Q: What does HSE06 hybrid DFT give for cubic Ba₄Pt intermetallic in Pm3̄m?
A: The E_f is -0.4 eV/atom.

Task: estimate the r2SCAN meta-GGA result for orthorhombic KCO₂H in Cmcm (+1% (100) biaxial strain).
Answer: hole eff. mass (directional harmonic avg.) 2.486 m_0, median of the optical transition energies 12.99 eV, elastic strain energy 0.071 meV atom⁻¹ and average in-plane stress (tensile positive) 0.315 GPa

Task: estimate the MACE-MPA-0 (machine-learned potential) result for orthorhombic niobium tungsten chromium nitride (Nb₄WCr₃N₄) in Amm2 (-0.5% uniaxial strain parallel to [100]).
Answer: elastic strain energy 0.278 meV atom⁻¹ and σ (uniaxial, tension positive) -1.544 GPa

Task: estimate the GGA-PBEsol result for orthorhombic Cd₄SeTeS₂ in Amm2 (+1.6% (100) biaxial strain).
Answer: atomic volume 28 Å^3/atom

Task: estimate the r2SCAN meta-GGA result for monoclinic copper aluminum selenide (CuAlSe₂) in Cm (fixed CuAlS₂ cell).
Answer: threshold energy for strong absorption (10 per micrometer) 2.583 eV, spectral reflectance at 589 nm 26.74 %, n at 589 nm 3.125, optical extinction coefficient at a wavelength of 589 nm 0.213, n at 193 nm 2.740 and optical extinction coefficient at a wavelength of 193 nm 2.300
As measured, unstrained CuAlSe2 (chalcopyrite, I-42d) has a refractive index of 2.6.

Task: estimate the HSE06 hybrid DFT result for monoclinic zirconium vanadium oxide (ZrV₂O₆) in Cm (up-up-down spin configuration).
Answer: magnetic moment 0.1 μB/atom

Task: estimate the PET-OMat-S (machine-learned potential) result for orthorhombic yttrium copper germanide (Y₂CuGe₆) in Amm2 (-2% uniaxial strain parallel to [010]).
Answer: atomic volume 20 Å^3/atom

Task: estimate the PET-OMat-S (machine-learned potential) result for orthorhombic MnCo₅Zn₆ intermetallic in Cmmm.
Answer: E_f 0.0 eV/atom

Q: What does HSE06+D3(BJ) give for triclinic C₁₇H₁₀N₅O₈S₄ in P1̄?
A: The calculated minimum direct band gap is 1.052 eV.

Q: What does GGA-PBEsol give for cubic Sc₃Zn intermetallic in Pm3̄m?
A: The mean density of states in a window of roughly ±0.2 eV centred on EF is 1.473 states/eV per atom, the ⟨vF⟩ is 1.743 10⁵ m/s, the VRH shear modulus G is 37.41 GPa, the Young's modulus E in the Hill approximation is 93.95 GPa, the single-crystal elastic constant C11 is 103.6 GPa and the single-crystal elastic constant C12 is 44.29 GPa.

Q: What does HSE06 hybrid DFT give for monoclinic lithium uranium sulfide (Li₂US₃) in C2/m (remark: doubtful: it includes the strain energy of another functional's geometry)?
A: The E_f is -1.7 eV/atom.

Q: What does PET-OMat-S (machine-learned potential) give for trigonal Ni₅BiIn₉ intermetallic in P31m?
A: The single-crystal elastic constant C44 is 8.67 GPa, the ν_VRH is 0.400, the longitudinal sound speed in the polycrystalline material is 3.262 km s⁻¹, the S-wave velocity of the polycrystalline material is 1.333 km s⁻¹ and the Debye temperature from elastic constants is 164.0 K.

Q: What does HSE06 hybrid DFT give for rhombohedral Al₆GaP₄As₃ in R3m (-1.6% (0001) biaxial strain)?
A: The calculated band gap is 1.6 eV.

Task: estimate the r2SCAN meta-GGA result for rhombohedral ordered CdSe₀.₈Te₀.₂ in R3m.
Answer: calculated band gap 0.5 eV
When CdSe0.8Te0.2 (alloy, P63mc) is measured, the band gap is 1.56 eV (film, optical absorption).

Task: estimate the HSE06 hybrid DFT result for rhombohedral actinium cadmium bismuth oxide (AcCd₂BiO₆) in R3 (-2.4% (0001) biaxial strain).
Answer: atomic volume 15 Å^3/atom

Task: estimate the DFT-LDA result for cubic barium aluminum bromide (BaAlBr₆) in Fm3̄m.
Answer: atomic volume 42 Å^3/atom

Q: What does HISS give for hexagonal MnSiN₂ in P6₃/mmc (remark: not the ground state; without LO-TO splitting)?
A: The maximum zone-center phonon frequency (no LO-TO splitting) is 1039 cm⁻¹.

Task: estimate the LAK result for cubic TaRuPd₄ intermetallic in F4̄3m.
Answer: mean density of states in a window of roughly ±0.2 eV centred on EF 0.564 states/eV per atom, spin polarisation of the electronic states near the Fermi level -11.63 % and maximum spin magnetic moment on a single atom 1.868 μ_B

Q: What does M08-SO give for monoclinic C₁₄H₂₄N₂NiO₁₅P₄ in C2/c (pressure: 1 GPa)?
A: The calculated band gap is 6.6 eV.

Q: What does r2SCAN meta-GGA give for hcp Hf in P63/mmc?
A: The mean density of states in a window of roughly ±0.2 eV centred on EF is 0.669 states/eV per atom and the ⟨vF⟩ is 4.286 10⁵ m/s.

Q: What does MVS give for monoclinic Ag₂SiTe₃ in Cm?
A: The mean density of states in a window of roughly ±0.4 eV centred on EF is 0.304 states/eV per atom.

Task: estimate the r2SCAN meta-GGA result for tetragonal VIr₄Pd₃ intermetallic in I4/mmm.
Answer: mass density 16.62 g cm⁻³, avg. NN distance rNN 2.671 angstrom, cell parameter a 3.855 angstrom, lattice parameter c 15.32 angstrom and average distance from the Pd site to its 12 nearest neighbors 2.736 angstrom

Task: estimate the GGA-PBEsol result for gallium antimonide (GaSb) (ε_biax = -2.4% in the (001) plane, all other strains zero).
Answer: min. optical phonon freq. at Γ (imag. as negative) 234.1 cm⁻¹

Q: What does GGA-PBEsol give for NaMg2AlSe4 in I-42m?
A: The effective mass of electrons is 0.20 m_0.